Calculations on CaMg₄O₅ in Immm, orthorhombic with SevenNet-l3i5+D3(BJ) (machine-learned potential) yield a bulk modulus of 140 GPa. Calculations on AlBa₂AsSe₆ in P4/mmm, tetragonal with PBE yield a formation energy per atom of -0.89 eV atom⁻¹. Calculations on NiPd₂MoGe₂ in P4̄m2, tetragonal ((100)-plane biaxial strain: -0.8%) with r²SCAN yield a volume per atom of 14.8 A^3/atom. With vdW-DF, we obtain for HfSiC2 in R3m (remark: doubtful: it includes the strain energy of another functional's geometry) a formation energy per atom of -0.14 eV atom⁻¹. With rVV10, we obtain for AuInB₂C₂ in P3̄m1, trigonal (constrained to the InHgB₂C₂ lattice) a N(E) within ~0.2 eV of E_F of 0.375 states/eV per atom. Calculations on Ga₂InSb₃ in P3m1, trigonal with PET-OMAD-S (machine-learned potential) yield a lowest ω_opt(Γ) (< 0 if imaginary) of 31.26 cm⁻¹. Calculations on YSc2N3 in Immm with PET-OMat-S (machine-learned potential) yield a bulk modulus of 174 GPa. Calculations on Si₂N₂O in Cmc2₁, orthorhombic ([001] axis strained uniaxially by -1%) with PBEsol yield a volume per atom of 11.9 A^3/atom. As measured, unstrained Si2N2O (Cmc21) has a volume of 11.70 Å³/atom (diffraction). With rev-vdW-DF2, we obtain for CuMg₂GeO₄ in Cm, monoclinic a shortest Mg nearest-neighbour distance of 2.014 Å and a longest Mg–neighbour distance in the first coordination sphere of 2.156 Å. With PET-OMat-S (machine-learned potential), we obtain for zinc-blende GaAs in F-43m (-0.8% biaxial strain in the (001) plane) (remark: without LO-TO splitting) a highest phonon wavenumber at q = 0 (without LO–TO splitting) of 255 cm⁻¹. Experimentally, unstrained GaAs (F-43m) has a highest zone-centre phonon of 268.2 cm⁻¹ (far-infrared ellipsometry). Calculations on GePdNi₂Si₄ in Pm, monoclinic with PET-OMat-S (machine-learned potential) (remark: without LO-TO splitting) yield a highest phonon wavenumber at q = 0 (without LO–TO splitting) of 377 cm⁻¹. With PBE, we obtain for NiFe in Pm3̄m, cubic a volume per atom of 11.7 A^3/atom. Experimentally, NiFe (P4/mmm) has a volume of 11.49 Å³/atom (diffraction). With HSE06@PBE, we obtain for cubic ZnTe a calculated E_g (direct) of 2.377 eV. As measured, ZnTe (F-43m) has a band gap of 2.2 eV (cubic, 298 K). With SevenNet-0 (machine-learned potential), we obtain for SiGa in P63mc (remark: doubtful: it relaxed to a cell whose proportions differ from the given one's by over 8%) a relative energy vs. the I4̄m2 polymorph of -125.7 meV/atom. With PBEsol, we obtain for Al2PAs in R3m (-3% uniaxial strain along [0001]) an average Poisson strain of 0.683 %. Calculations on VZr₃N in Cmcm, orthorhombic (constrained to the Zr₃AlN lattice) with optB88-vdW yield a magnetic moment of 0.45 μB per atom. With HSE06@PBE, we obtain for Zn₂Cd₃MgS₆ in P3m1, trigonal ((0001)-plane biaxial strain: -1%) a calculated band gap E_g of 2.39 eV. With optB88-vdW, we obtain for Mn₃Fe in Pm3̄m, cubic (remark: doubtful) a N(E) within ~0.2 eV of E_F of 1.530 states/eV per atom and an average band velocity magnitude at E_F of 3.028 10⁵ m/s. With MACE-MPA-0 (machine-learned potential), we obtain for Ni4GeSi in C2/m a formation energy per atom of -0.39 eV atom⁻¹. With PBEsol, we obtain for anti-Ruddlesden-Popper Ca₄Sb₂O in I4/mmm, tetragonal ((001)-plane biaxial strain: +1.6%) (remark: without LO-TO splitting) a highest phonon wavenumber at q = 0 (without LO–TO splitting) of 312 cm⁻¹. With PW91, we obtain for HfZrO₄ in P4̄m2, tetragonal (at 12 GPa) a hole conductivity effective mass (directional harmonic mean) of 1.121 m_e. Calculations on SnGe₃O₈ in C2/m, monoclinic ([001] axis strained uniaxially by -0.5%) with HSE06@PBE yield a calculated band gap E_g of 3.42 eV. Calculations on CsSbP₂O₈ in P3̄, trigonal (uniaxial [0001] strain of +1.6%, laterally clamped) with PBEsol yield a static dielectric constant ε_0 of 7.5. With SevenNet-0 (machine-learned potential), we obtain for Hf₂Ti₃C₂N₃ in Cm, monoclinic a volume per atom of 10.8 A^3/atom.